With r2SCAN, we obtain for Sc2Nb5Ga3Al20 [Amm2] a formation enthalpy of -0.43 eV per atom.
With r2SCAN, we obtain for ScMn<sub>2</sub> [Cmcm, No. 63] a mean atomic volume of 16.7 Å³ per atom.
Calculations on ScCu<sub>4</sub>As<sub>2</sub> [P4<sub>2</sub>/mnm, No. 136] with r2SCAN yield a mean atomic volume of 14.5 Å³ per atom.
With r2SCAN, we obtain for Hf<sub>4</sub>ZnC<sub>3</sub>Bi [P2<sub>1</sub>/m, No. 11] a B<sub>0</sub> of 144 GPa.
Calculations on Li<sub>3</sub>Ti<sub>3</sub>Ta<sub>5</sub>Co<sub>8</sub>Si<sub>8</sub> [R3m, No. 160] with r2SCAN yield a formation enthalpy of -0.59 eV per atom.
Calculations on Li<sub>4</sub>Cu<sub>2</sub>SbAsS<sub>8</sub> [P-4, No. 81] with DD-r²SCANH with spin-orbit coupling yield a computed electronic band gap of 2.47 eV.
Calculations on Mo<sub>2</sub>Re<sub>3</sub>O<sub>2</sub>N<sub>8</sub>H<sub>5</sub> [Cm, No. 8] with HSE06 yield a computed electronic band gap of 0.83 eV.
With r2SCAN, we obtain for SmZnAsO [R-3m, No. 166] a shear modulus of 52 GPa and a Young's modulus of 133 GPa.
With r2SCAN, we obtain for TiP-type ZrP a net spin moment of 0.00 μB per atom.
With HSE06, we obtain for CuTaSe<sub>2</sub> [Pnnm, No. 58] a computed E<sub>g</sub>^dir of 0.86 eV and a computed E<sub>gap</sub> with SO coupling of 0.23 eV.
With r²SCAN+rVV10, we obtain for the Ba<sub>38</sub>LaMoBi<sub>16</sub>O<sub>16</sub> (001) surface [I4/mmm, No. 139] (remark: may be polar) a surface formation energy of 0.73 J m-2.
Calculations on Sc<sub>10</sub>Pt<sub>4</sub>Cu<sub>3</sub>Ag<sub>3</sub>Sn<sub>6</sub>Sb<sub>4</sub> [P2, No. 3] with r2SCAN yield a mean atomic volume of 21.4 Å³ per atom.
With vdW-DF3-opt2, we obtain for MgMoS<sub>4</sub> [P-42m, No. 111] a mean atomic volume of 25.4 Å³ per atom.
With r2SCAN, we obtain for Zr<sub>4</sub>GaSn<sub>3</sub>Po<sub>4</sub> [P-42m, No. 111] a mean atomic volume of 25.1 Å³ per atom.
Calculations on Ca<sub>2</sub>LuTaO<sub>6</sub> [Pc, No. 7] with r2SCAN yield a mass density of 6.83 g/cm^3, a signed distance to the hull of all other phases (positive above) of 37 meV/atom and a cohesive energy per atom of 6.77 eV per atom.
Calculations on RbZn<sub>3</sub>GaS<sub>5</sub> [P222<sub>1</sub>, No. 17] with HSE06 yield a computed electronic band gap of 2.76 eV.
Calculations on Si7Se4S10 [Ibam] with HSE06 yield a computed E<sub>g</sub>^dir of 3.15 eV and a computed E<sub>gap</sub> with SO coupling of 3.11 eV.
Calculations on BeB<sub>12</sub>H<sub>12</sub> [P4<sub>2</sub>/m, No. 84] with HSE06 yield a computed E<sub>g</sub>^dir of 6.05 eV.
With r2SCAN, we obtain for Ti<sub>2</sub>TaN<sub>3</sub> [Immm, No. 71] a B<sub>0</sub> of 311 GPa.
With r²SCANh, we obtain for Ag2MoO5 [P-1] a mean atomic volume of 14.3 Å³ per atom.
Calculations on RbK6Li5Ba5Zn6GeF36 [Cm] with r²SCAN0 yield a mean atomic volume of 13.3 Å³ per atom.
With r2SCAN, we obtain for Mn<sub>2</sub>TiN<sub>3</sub> [I4/mmm, No. 139] a shear modulus of 137 GPa and a Young's modulus of 337 GPa.
Calculations on ZnAl [P6<sub>3</sub>/mmc, No. 194] (face: (0 0 1)) with r²SCAN+rVV10 yield a surface energy weighted by Wulff facet area fractions of 1.10 J m-2, a fractional area of the dominant set of symmetry-equivalent faces on the Wulff polyhedron of 28 %, a Wulff shape flatness of 1, a Wulff shape elongation of 1.06, a Wulff crystal sphericity of 0.97 and a formation energy at a particle size of 5 nm of 0.162 eV per atom.
Calculations on AlTaN<sub>2</sub> [P3m1, No. 156] with r2SCAN yield a B<sub>0</sub> of 266 GPa.
Calculations on Ag15Cd8ZnGe7BSe32 [P1] with PBEsol yield a net spin moment of 0.00 μB per atom.
Calculations on Cs<sub>4</sub>SnTe<sub>2</sub>Se<sub>2</sub> [Pnma, No. 62] with r2SCAN yield a formation enthalpy of -1.18 eV per atom.
Calculations on ScRu<sub>8</sub>Si<sub>7</sub> [Pm-3m, No. 221] with revTPSS yield a mean atomic volume of 12.6 Å³ per atom.
Calculations on delafossite AgAlO2 [R-3m] with r2SCAN yield a mean atomic volume of 11.0 Å³ per atom. Experiment gives AgAlO2 (P63/mmc) a volume of 11.09 Å³/atom (diffraction).
Calculations on Ti5O6 [Cm] with r²SCAN+U yield a net spin moment of 0.00 μB per atom.
With r2SCAN, we obtain for Nb<sub>2</sub>PtC [P6<sub>3</sub>/mmc, No. 194] (rich: C) a γ (most stable face and termination, C-rich limit) of 2.00 J m-2 and an electron work function for the energetically most favorable surface orientation and termination in the carbon-rich limit of 4.34 eV.
With r2SCAN, we obtain for a neutral lutetium vacancy in Lu<sub>8</sub>O<sub>11</sub> [P-1, No. 2] (Lu-rich conditions) an E<sub>form</sub> of 3.50 eV.
Calculations on alpha-ZnP<sub>2</sub> [P4<sub>3</sub>2<sub>1</sub>2, No. 96] with HSE06 yield a computed electronic band gap of 2.13 eV. In the lab, ZnP2 (P43212) shows a band gap of 2.18 eV (single crystal, 293 K).